First-principles data

Y2Pt2In (space group P4/mbm), +3% biaxial strain in the (001) plane by r2SCAN meta-GGA => volume 23 Å3/atom
Cu2InBSe4 (space group Fmm2) by PET-OMat-S (machine-learned potential) => volume 21 Å3/atom
Cu2Al2Se2TeS (space group P1, #1) by DFT (PBEsol) => volume 22 Å3/atom
θ-Al2Cu (space group I4/mcm) by EAM (force field) => volume 15 Å3/atom; vs experiment: volume = 14.96 Å³/atom (diffraction)
Mg3LaY2Ag3 (space group Amm2, #38) by SevenNet-l3i5 (machine-learned potential) => volume 25 Å3/atom
Nb5WC3N3 (space group P3m1, #156), (10-10) in-plane biaxial strain of -2.25% by PET-OMAD-S (machine-learned potential) => volume 11 Å3/atom
Ba3CaS4 (space group Pm-3m, #221) by r2SCAN meta-GGA => volume 31 Å3/atom
C13H9BrN2O2Te (space group P21/c) by r2SCAN+D3(BJ) => volume 11 Å3/atom
Al5InP2As4 (space group P3m1, #156) by PET-OMat-S+D3(BJ) (machine-learned potential) => volume 23 Å3/atom
WAu4 (space group I4/mmm, #139) by AM05 => volume 17 Å3/atom
Fe2InO (space group I4_1/amd, #141) by DFT (PBEsol) (remark: not the ground state) => volume 15 Å3/atom
HgZn4S2Te3 (space group Cm), -1.5% biaxial strain in the (001) plane by Stillinger-Weber (force field) => volume 25 Å3/atom